Simulation summary

- B20 MnSi (P213): DFT (PBEsol) volume 11.2 Å³/atom; vs lab value: volume 11.84 Å³/atom (diffraction)
- In₃AlP₃Sb (Pmm2), on the lattice of In3AlAs3Sb: HSE06 hybrid DFT calculated smallest direct gap 0.870 eV
- In2GaAlO6 (P-6m2): SevenNet-0+D3(BJ) (machine-learned potential) (remark: without LO-TO splitting) top optical phonon 691 cm-1
- Hf₂Ti₆CN₃ (C2/m), -4.5% uniaxial strain along [100], other dimensions held: DFT (PBEsol) density of states within about 0.4 eV of the Fermi level 0.527 states/eV per atom, energy relative to the unstrained cell 29.30 meV/atom, uniaxial stress, positive in tension -16.31 GPa
- Nb₄AsP₃ (C2), +1.2% uniaxial strain along [010]: PET-OMat-S (machine-learned potential) energy relative to the unstrained cell 1.251 meV/atom, uniaxial stress, positive in tension 2.078 GPa
- B1 potassium hydride: DFT (PBE) static permittivity 8.4
- carbon (Fmmm), +4.5% shear strain between [010] and [001]: GFN1-xTB (tight binding) (remark: without LO-TO splitting) top optical phonon 1500 cm-1; vs lab value: C (Fmmm): highest zone-centre phonon 1584 cm⁻¹ (nanostructure, Raman)
- magnesium metastannate (R3c): r2SCAN meta-GGA (remark: doubtful: it includes the strain energy of another functional's geometry) energy relative to the R-3 order with 25% unlike pairs -2.452 meV/atom